DFT results

crystal & symmetry & system & theory & remark & result & measured \\
\hline
tetragonal ZrOS & - & - & GLLB-SC & - & hole conductivity effective mass (directional harmonic mean) 0.541 mₑ & - \\
InAlPSb & P3m1 & -2.4% biaxial strain in the (10-10) plane, other dimensions held & LDA & - & N(E) within ~0.2 eV of E$_F$ 0.096 states/eV per atom & - \\
In$_5$GaTe$_2$Se$_4$ & P3m1, no. 156 & +1% uniaxial strain parallel to [11$\bar{2}$0] & PBE+D3(BJ) & - & strain averaged over the two transverse directions -0.283 % & - \\
GeSi$_3$O$_8$ & R3m, no. 160 & - & PBE+D3(BJ) & doubtful: it includes the strain energy of another functional's geometry & formation energy per atom -2.33 eV per atom & - \\
InGaSeTe & R3m, no. 160 & +1.5% (0001) biaxial strain & PET-OMAD-S+D3(BJ) (machine-learned potential) & - & mean atomic volume 28.1 Å³ per atom & - \\
tetragonal BaTiO$_3$ & - & +2% uniaxial strain parallel to [100] & GW (G0W0 from PBE) & - & calculated bandgap 3.31 eV & unstrained BaTiO3 (P4mm): band gap 3.55 eV (polycrystal, optical band gap) \\
Fe & Fm$\bar{3}$m, no. 225 & - & PBE & doubtful & mean atomic volume 10.3 Å³ per atom & Fe (Im-3m): volume 11.70 Å³/atom (8 K, diffraction) \\
CdInGaS$_4$ (cadmium indium gallium sulfide) & P222, no. 16 & - & PBEsol & without LO-TO splitting & maximum zone-center phonon frequency (no LO-TO splitting) 334 cm⁻¹ & - \\
cubic HfO$_2$ & - & - & GW (G0W0 from PBE) & - & calculated bandgap 5.18 eV & HfO2 (phase not stated): band gap 6.0 eV (gate oxide) \\
intermetallic TiMoRu$_2$ & P4/mmm, no. 123 & lattice parameters set to TiTaRu$_2$ values & PBEsol & - & avg. NN distance r$_{NN}$ 2.652 Å; average nearest-neighbor distance at the 14-coordinate Mo site 2.888 Å & - \\
Co$_2$Ni$_3$Si$_{10}$ (cobalt nickel silicide) & Immm, no. 71 & +3% uniaxial strain parallel to [100] & SevenNet-l3i5 (machine-learned potential) & - & mean atomic volume 13.1 Å³ per atom & - \\
Al$_4$GeO$_8$ & C2/m, no. 12 & - & HSE06@PBE & - & calculated lowest direct bandgap 5.871 eV & - \\
intermetallic HfIr$_2$ & Fd$\bar{3}$m, no. 227 & - & PBEsol & - & DOS(E$_F$) 0.878 states/eV per atom; shear modulus (VRH average) 140.4 GPa; isotropic Young's modulus in the Voigt–Reuss–Hill (VRH) scheme 361.1 GPa; stiffness matrix element C11 428.6 GPa; stiffness matrix element C12 207.2 GPa; stiffness matrix element C44 164.6 GPa & - \\
LiAu$_2$CuSe$_2$ (lithium gold copper selenide) & P$\bar{6}$m2, no. 187 & - & PBEsol & doubtful & N(E) within ~0.2 eV of E$_F$ 0.172 states/eV per atom & - \\
MgTa$_2$O$_6$ (magnesium tantalum oxide) & Cmmm, no. 65 & - & LDA & doubtful: it includes the strain energy of another functional's geometry & formation energy per atom -3.27 eV per atom & - \\
Ag & - & - & PBE & - & ν (Hill average) 0.363; polycrystalline P-wave velocity 3.560 km/s; polycrystalline transverse sound velocity 1.652 km/s; Debye temperature (elastic) 212.0 K & Poisson's ratio 0.37 (polycrystal, 295 K), longitudinal speed of sound 3.65 km/s (isotropic), transverse speed of sound 1590 m/s, or 1.59 km/s (from measured elastic properties), Debye temperature 220 K (approximate value) \\
InGaScAlO6 & Cm & - & PBE & - & mean atomic volume 12.3 Å³ per atom & - \\
Sc$_2$PbSnO$_6$ (scandium lead tin oxide) & R3, no. 146 & applied [1$\bar{1}$00]–[11$\bar{2}$0] shear of +2.25% & PBEsol & - & CBM effective mass 0.76 mₑ & - \\
GeSiC$_2$ & P$\bar{6}$m2, no. 187 & +1.5% (0001) biaxial strain, out-of-plane dimension fixed & LDA & - & strain energy 13.32 meV per atom; direction-averaged in-plane stress σ$_{ip}$ (positive for tension) 9.670 GPa & - \\
Pd & Fm-3m & - & GFN1-xTB (tight binding) & - & mean atomic volume 15.8 Å³ per atom & volume 14.75 Å³/atom (diffraction) \\
CoNiO$_4$ (cobalt nickel oxide) & - & nanosheet & PW91 & - & N(E) within ~0.2 eV of E$_F$ 0.412 states/eV per atom; spin polarisation near the Fermi level -94.71 %; highest spin moment of any atom 0.748 μB & - \\
AgCrS2 & R3m & +2% biaxial strain in the (0001) plane & r2SCAN & - & mean atomic volume 18.8 Å³ per atom & unstrained AgCrS2 (R3m): volume 18.11 Å³/atom (diffraction) \\
Hf$_3$S$_5$Se & P3m1, no. 156 & - & LDA & - & hole conductivity effective mass (directional harmonic mean) 0.283 mₑ & - \\
HgAs$_2$O$_6$ & P$\bar{3}$1m, no. 162 & +2.25% (0001) biaxial strain, out-of-plane dimension fixed & HSE06@PBE & - & calculated lowest direct bandgap 2.830 eV & - \\